DFT results

compound  symmetry  case  method  remark  result  observed
cubic TiCl2  Fm-3m  -  DFT-PBEsol  -  heat of formation -1.2 eV/atom  TiCl2 (P-3m1): formation enthalpy -513.8 kJ/mol (298 K)
monoclinic Pb2Sn4SSe5  Cm  ε_[001] = -1.5%, uniaxial  DFT-PBE  -  energy relative to the unstrained structure 0.557 meV per atom; σ_uniaxial (tensile > 0) -0.429 GPa  -
Mn2SeTe  -  atomically thin sheet  DFT-PBE  not the ground state  magnetic moment per atom 1.2 μ_B/atom  -
orthorhombic BaSrTa2O6  Amm2  -  PW91  doubtful: it includes the strain energy of another functional's geometry  heat of formation -2.8 eV/atom  -
HfZr3O8  P-4m2  -  HSE06@PBE  -  calculated band gap 6.1 eV  -
hexagonal Ti6VSiC4  P-6m2  (10-10)-plane biaxial strain: +2%  DFT-PBEsol  -  density of electronic states g(E) within roughly 0.4 eV on either side of the Fermi level 0.529 states/eV per atom; DOS spin polarization near EF 2.71 %; max. atomic spin moment ms 0.664 Bohr magnetons; energy relative to the unstrained structure 10.37 meV per atom; average in-plane normal stress (+ tensile, − compressive) 6.815 GPa  -
cubic Cs2AgBiF6  Fm-3m  -  DFT (LDA)  -  average volume per atom 19 Å3/atom  -
tetragonal Ca2Cd2O3S  P4/mmm  -  DFT-PBEsol  -  lattice constant a 3.629 angstrom; unit-cell edge length c 9.466 angstrom; volumetric mass density 5.128 g/cm3; ⟨dNN⟩ 2.310 angstrom  -
rhombohedral Fe2RuNi  R-3m  in the Fe2CoNi lattice  vdW-DF-cx  -  calculated band gap 0.0 eV  -
NbMoCN  R3m  -3% biaxial strain in the (0001) plane  PET-OMat-S (machine-learned potential)  -  average volume per atom 11 Å3/atom  -
rhombohedral Li2TaNbO6  R-3  ε_[1-100] = -0.75%, uniaxial  DFT-PBE  -  energy relative to the unstrained structure 0.497 meV per atom; σ_uniaxial (tensile > 0) -1.651 GPa  -
monoclinic Cd3In2SiO8  Cm  (100)-plane biaxial strain: +2%  DFT-PBE  -  first-shell In bond distance (max.) 2.569 angstrom; εzz (z normal to the (100) plane) -1.761 %  -
hexagonal MgCo6Ga6  P6/mmm  -  DFT-PBE  doubtful: it includes the strain energy of another functional's geometry  heat of formation -0.2 eV/atom  -
cubic PdFe  Pm-3m  -  DFT (LDA)  not the ground state  magnetic moment per atom 1.6 μ_B/atom  Fe0.5Pd0.5 (alloy, Fm-3m): saturation moment per atom 1.604 μB
W3Mo5N8  Pmm2  Pmm2 order with 31% unlike pairs  DFT-r2SCAN  -  average volume per atom 10 Å3/atom  -
orthorhombic CoNi5Cu2Al8  Cmmm  -  PET-OMat-S (machine-learned potential)  -  Hill shear modulus 68.04 GPa; VRH-averaged elastic modulus E 177.2 GPa; VRH Poisson's ratio 0.302; speed of sound (longitudinal, polycrystalline) 6.381 km s⁻¹; aggregate shear-wave velocity VS 3.396 km s⁻¹; Debye characteristic temperature from elastic data 490.3 K  -